{"formula": "rhombohedral C3W4", "sg": "R3m", "xc": "DFT-PBEsol", "bulk modulus K [GPa]": 369}
{"formula": "rhombohedral sodium bismuth sulfide", "sg": "R-3m", "case": "lattice parameters set to CuBiS2 values", "xc": "r2SCAN+D4", "remark": "without LO-TO splitting", "highest-frequency Γ mode without LO–TO splitting [cm^-1]": 544}
{"formula": "cubic aluminum nitride", "sg": "Fm-3m", "case": "(110) biaxial strain, ε = -1%", "xc": "GW (G0W0 from LDA)", "calculated direct gap E_g,dir [eV]": 7.600, "measured": "AlN (F-43m): smallest direct gap 5.93 eV (film, spectroscopic ellipsometry)"}
{"formula": "orthorhombic IrPtVW", "sg": "Pmmm", "case": "lattice parameters set to VWIrNi values", "xc": "DFT (LDA)", "mean density of states in a window of roughly ±0.2 eV centred on E_F [states/eV per atom]": 0.484, "average v_F [10⁵ m/s]": 6.359}
{"formula": "rhombohedral ordered Cd0.4Zn0.6S0.4Se0.6", "sg": "R3m", "xc": "DFT (LDA)", "remark": "doubtful: it includes the strain energy of another functional's geometry", "formation energy from the elements [eV/atom]": -0.6}
{"formula": "Mn5Fe", "sg": "Cmmm", "xc": "OFR2", "remark": "doubtful", "mean density of states in a window of roughly ±0.2 eV centred on E_F [states/eV per atom]": 0.937, "DOS spin polarization near E_F [%]": -6.92, "maximum spin magnetic moment on a single atom [μ_B]": 2.225}
{"formula": "trigonal AlCl6CsPb", "sg": "P312", "xc": "DFT (r2SCAN)", "crystallographic density D_x [g cm⁻³]": 3.070, "average distance from each atom to its closest neighbor [Å]": 2.533, "unit-cell edge length a [Å]": 6.979, "cell parameter along the c axis [Å]": 7.435, "mean Al-site bond distance (CN = 6) [Å]": 2.345}
{"formula": "cubic GaRhRuTa", "sg": "F-43m", "xc": "DFT (r2SCAN)", "formation energy from the elements [eV/atom]": -0.6}